ordered W0.75Mo0.25Se2 (Cmcm, #63)
functional: PBE+D3(BJ)
mass per unit volume: 8.922 g/cm^3
avg. NN distance rNN: 2.533 angstrom
lattice parameter along the a axis: 6.562 angstrom
b-axis lattice constant: 11.37 angstrom
lattice constant c: 12.77 angstrom

lithium niobate-type FeTiO3
functional: DFT-PBE
mass per unit volume: 4.812 g/cm^3
avg. NN distance rNN: 1.944 angstrom
lattice parameter along the a axis: 5.124 angstrom
lattice constant c: 13.81 angstrom
⟨dNN⟩ (Fe site, 6-fold coordination): 2.091 angstrom
measured: density = 4.9 g/cm³ (wangdaodeite (LiNbO3 type)), a = 5.124, c = 13.747 Å (LiNbO3-type, hexagonal setting, synchrotron powder XRD)

In2NAs (P-4m2)
functional: DFT-PBE
mass per unit volume: 5.984 g/cm^3
avg. NN distance rNN: 2.361 angstrom
lattice parameter along the a axis: 3.973 angstrom
lattice constant c: 5.602 angstrom
⟨dNN⟩ (N site, 4-fold coordination): 2.281 angstrom

rock salt PbTe
functional: DFT-PBE
mass per unit volume: 7.852 g/cm^3
avg. NN distance rNN: 3.284 angstrom
lattice parameter along the a axis: 6.567 angstrom
⟨dNN⟩ (Pb site, 6-fold coordination): 3.284 angstrom
measured: density = 8.16 g/cm³ (altaite, 293 K), a = 6.46 Å (cubic, 298 K)

Cu1 Ru1 (Pm-3m, #221)
functional: DFT-PBE
mass per unit volume: 10.55 g/cm^3
avg. NN distance rNN: 2.562 angstrom
lattice parameter along the a axis: 2.959 angstrom
⟨dNN⟩ (Cu site, 8-fold coordination): 2.562 angstrom

Ge2 Hf1 O8 Si1 (P3, #143)
functional: DFT-PBE
mass per unit volume: 3.333 g/cm^3
avg. NN distance rNN: 1.716 angstrom
lattice parameter along the a axis: 5.402 angstrom
lattice constant c: 9.458 angstrom
⟨dNN⟩ (Hf site, 4-fold coordination): 1.937 angstrom

Hf2 K1 Sc1 Se6 (Amm2, #38)
functional: DFT-PBEsol
mass per unit volume: 5.480 g/cm^3
avg. NN distance rNN: 2.668 angstrom
lattice parameter along the a axis: 10.20 angstrom
b-axis lattice constant: 7.267 angstrom
lattice constant c: 7.479 angstrom
⟨dNN⟩ (Sc site, 5-fold coordination): 2.739 angstrom

Au1 In1 Sn1 (F-43m, #216)
functional: DFT-PBEsol
mass per unit volume: 9.943 g/cm^3
avg. NN distance rNN: 2.858 angstrom
lattice parameter along the a axis: 6.601 angstrom
⟨dNN⟩ (Au site, 8-fold coordination): 2.858 angstrom

Al1 In2 Sb3 (P-3m1, #164)
functional: DFT-PBEsol
mass per unit volume: 6.623 g/cm^3
avg. NN distance rNN: 2.923 angstrom
lattice parameter along the a axis: 4.210 angstrom
lattice constant c: 10.16 angstrom
⟨dNN⟩ (Al site, 6-fold coordination): 2.849 angstrom

Hg1 In5 (P-6m2, #187)
functional: DFT-r2SCAN
mass per unit volume: 8.177 g/cm^3
avg. NN distance rNN: 3.317 angstrom
lattice parameter along the a axis: 3.325 angstrom
lattice constant c: 16.43 angstrom
⟨dNN⟩ (In site, 12-fold coordination): 3.338 angstrom

Ag1 Al1 Ni1 (R3m, #160)
functional: DFT-PBE
mass per unit volume: 7.331 g/cm^3
avg. NN distance rNN: 2.525 angstrom
lattice parameter along the a axis: 2.851 angstrom
lattice constant c: 18.68 angstrom
⟨dNN⟩ (Ni site, 12-fold coordination): 2.716 angstrom

SiSn (P3m1)
functional: DFT-PBE
mass per unit volume: 4.362 g/cm^3
avg. NN distance rNN: 2.589 angstrom
lattice parameter along the a axis: 4.260 angstrom
lattice constant c: 10.67 angstrom
⟨dNN⟩ (Sn site, 4-fold coordination): 2.693 angstrom

V3Mn3Si2 (Pm)
functional: DFT-PBEsol
mass per unit volume: 6.798 g/cm^3
avg. NN distance rNN: 2.424 angstrom
lattice parameter along the a axis: 4.879 angstrom
b-axis lattice constant: 4.053 angstrom
lattice constant c: 4.936 angstrom
β (conventional cell): 110.7 °

Cd1 Mg2 S4 Zn1 (C2/m, #12)
functional: DFT-PBEsol
mass per unit volume: 4.172 g/cm^3
avg. NN distance rNN: 2.574 angstrom
lattice parameter along the a axis: 12.17 angstrom
b-axis lattice constant: 3.683 angstrom
lattice constant c: 6.399 angstrom
β (conventional cell): 100.2 °

Al1 Sn1 Zr4 (P-6m2, #187)
functional: DFT-PBEsol
mass per unit volume: 6.819 g/cm^3
avg. NN distance rNN: 2.871 angstrom
lattice parameter along the a axis: 4.949 angstrom
lattice constant c: 5.860 angstrom
⟨dNN⟩ (Sn site, 11-fold coordination): 3.068 angstrom

Mn1 Ta1 (Cmmm, #65)
functional: DFT-PBEsol
mass per unit volume: 13.82 g/cm^3
avg. NN distance rNN: 2.537 angstrom
lattice parameter along the a axis: 3.129 angstrom
b-axis lattice constant: 4.535 angstrom
lattice constant c: 3.994 angstrom
⟨dNN⟩ (Mn site, 8-fold coordination): 2.646 angstrom